Computed values

| crystal | space group | theory | result | expt. |
|---|---|---|---|---|
| cubic lanthanum oxyfluoride | F-43m, no. 216 | DFT (r2SCAN) | ρ 6.09 g/cm^3; signed distance to the hull of all other phases (positive above) 48 meV per atom; cohesive energy (E_coh) 6.66 eV atom⁻¹ | LaOF (CaF2 type, Fm-3m): density 6 g/cm³ (X-ray density from lattice constants, X-ray diffraction) |
| rhombohedral TcPtB | R-3m, no. 166 | DFT (PBEsol) | cell volume per atom 11.8 Å^3/atom | - |
| rhombohedral Li3TlSi | R3m, no. 160 | DFT (r2SCAN) | net magnetization 0.00 μB/atom | - |
| tetragonal Pd2HgZn | I4/mmm, no. 139 | DFT (r2SCAN) | formation energy from the elements -0.36 eV atom⁻¹ | - |
| cubic Th2SbTe | Fm-3m, no. 225 | r2SCAN+rVV10 | solar absorptivity of a planar surface 53 %; LSPR quality factor −ε′/ε″ (λ = 800 nm) 0.00 | - |
| KBH4 | F-43m | DFT (PBEsol) | net magnetization 0.00 μB/atom | - |
| tetragonal Sr2In5Al | P4/mmm, no. 123 | DFT (r2SCAN) | cell volume per atom 27.2 Å^3/atom | - |
| rhombohedral Cs4GeBr3Cl3 | R3c, no. 161 | r2SCAN+rVV10 | net magnetization 0.00 μB/atom | - |
| tetragonal TbCo2B2 | I4/mmm, no. 139 | derived from VASP (r2SCAN) and from harmonic phonons (PBEsol) | CV per unit volume at 298 K from PBEsol harmonic phonons 2.73 MJ/(m³·K) | - |
| LiPHF5 | P1 | G0W0@r2SCAN, before the exciton | calculated G₀W₀ quasiparticle gap (excitonic effects neglected) 13.26 eV | - |
| tetragonal cadmium indium telluride | I4/m, no. 87 | r2SCAN+rVV10 | cell volume per atom 34.8 Å^3/atom | CdIn2Te4 (I-4): volume 34.10 Å³/atom (diffraction) |
| orthorhombic Zn2(NH2)F3 | P222_1, no. 17 | r2SCAN+rVV10 | bulk modulus B0 24 GPa | - |
| triclinic NbTe4I | P-1, no. 2 | r2SCAN+D4 | formation energy from the elements -0.38 eV atom⁻¹ | - |
| hexagonal BaNi2Zn3In6 | P6/mmm, no. 191 | DFT (PBEsol) | cell volume per atom 20.3 Å^3/atom | - |
| ZrCd | P4/mmm | DFT (r2SCAN) | formation energy from the elements -0.09 eV atom⁻¹ | - |
| trigonal Li2SrO2 | P-3m1, no. 164 | r2SCAN+rVV10 | ρ 3.74 g/cm^3; signed distance to the hull of all other phases (positive above) 72 meV per atom; cohesive energy (E_coh) 4.52 eV atom⁻¹ | - |